barium zinc oxysulfide (BaZnOS) (Cmcm); vdW-DF2; unit-cell parameter a: 4.049 Å; length of lattice vector b: 13.345 Å; cell length c: 6.297 Å [experiment: a = 3.962, b = 12.854, c = 6.117 Å (240 K, diffraction, on the paper's own axes)]
B₅CdK₃O₁₀ (P2₁/c); revTPSS (remark: it relaxed far from the starting structure); unit-cell parameter a: 7.651 Å; length of lattice vector b: 19.587 Å; cell length c: 8.495 Å; lattice angle β: 118.40 deg
spinel zinc chromite; HSE06+D3; unit-cell parameter a: 8.268 Å [experiment: a = 8.32 Å (spinel)]
RbSb (P2₁2₁2₁); AM05; unit-cell parameter a: 7.271 Å; length of lattice vector b: 7.432 Å; cell length c: 12.907 Å [experiment: a = 7.315, b = 7.197, c = 12.815 Å (on the paper's own axes)]